Calculated properties

Crystal, Symmetry, System, Functional, Remark, Result, measured
N2H8AtCl, F-43m, -, r²SCAN, -, mean electronic relative permittivity 3.124; long-wavelength refractive index (mean over directions) 1.767; birefringence (extraordinary less ordinary index) 0.000, -
KBrF6, R-3, -, r2SCAN+D4, without LO-TO splitting, highest zone-center phonon frequency 564 cm⁻¹, "highest zone-centre phonon = 566 cm⁻¹ (powder, Raman spectroscopy at room temperature)"
Ti2VRh, P4/mmm, -, HSE06, -, density of states within about 0.2 eV of the Fermi level 0.649 states/eV per atom; mean Fermi velocity 4.592 10⁵ m/s; shear modulus (Hill average) 78.89 GPa; Young's modulus (Hill average) 207.7 GPa; elastic constant C11 273.3 GPa; elastic constant C12 189.7 GPa, -
ZrCoNiZn, F-43m, -, HSE06, -, density of states within about 0.2 eV of the Fermi level 0.658 states/eV per atom; mean Fermi velocity 4.017 10⁵ m/s, -
Sr7CaAs4, R3m, in the Sr7CaP4 lattice, HISS, -, theoretical band gap 0.00 eV, -
NbCoPdSi2, I-4m2, -, HSE06, doubtful, bulk modulus 185 GPa, -
Ti2NbV2Fe, C2/m, -, MS1, -, volume 15.0 Å³ per atom, -
TaGe, I41md, on the lattice of TaP, HSE06, -, density of states within about 0.2 eV of the Fermi level 0.627 states/eV per atom; mean Fermi velocity 2.991 10⁵ m/s, -
ZnIn4N4S, R3m, -, r²SCAN, -, lowest optical phonon at the zone centre (negative if imaginary) 43.39 cm⁻¹, -
Rb2AgRhF6, Fm-3m, in the Cs2AgRhF6 lattice, PBEsol, without LO-TO splitting, highest zone-center phonon frequency 476 cm⁻¹, -
Ba2Y2LiAg3, I4mm, -, r²SCAN, without LO-TO splitting, highest zone-center phonon frequency 295 cm⁻¹, -
Sr3Ga2SnGe, Imm2, -, LDA, -, volume 27.3 Å³ per atom, -